Simulation summary

hP12-tungsten diboride (P63/mmc) was studied in r²SCAN, where its average linear thermal expansion coefficient at 300 K equals 4.8 10⁻⁶/K, its average linear CTE (300–1000 K) equals 6.3 10⁻⁶/K, its fully quasi-harmonic thermal expansion coefficient at 300 K equals 4.9 10⁻⁶/K, its mode-averaged Grüneisen parameter ⟨γ⟩ at T = 300 K equals 1.59, its thermal pressure slope α_V·K_T at 300 K equals 4.7 MPa/K and its ZPE-induced relative change in equilibrium volume equals 0.71 % of volume. In experiments on it, the linear thermal expansion coefficient is 3.6 10⁻⁶/K (in the basal plane, 300 K, high-temperature X-ray powder diffraction).

Within r²SCAN, γ-C2S is found to have an average linear thermal expansion coefficient at 300 K of 8.0 10⁻⁶/K, an average linear CTE (300–1000 K) of 9.4 10⁻⁶/K, a fully quasi-harmonic thermal expansion coefficient at 300 K of 8.3 10⁻⁶/K, a mode-averaged Grüneisen parameter ⟨γ⟩ at T = 300 K of 1.05, a thermal pressure slope α_V·K_T at 300 K of 2.3 MPa/K and a ZPE-induced relative change in equilibrium volume of 0.79 % of volume. Experimentally, Ca2SiO4 (β, P21/c) has a linear thermal expansion coefficient of 14.36 10⁻⁶/K (298 to 1273 K).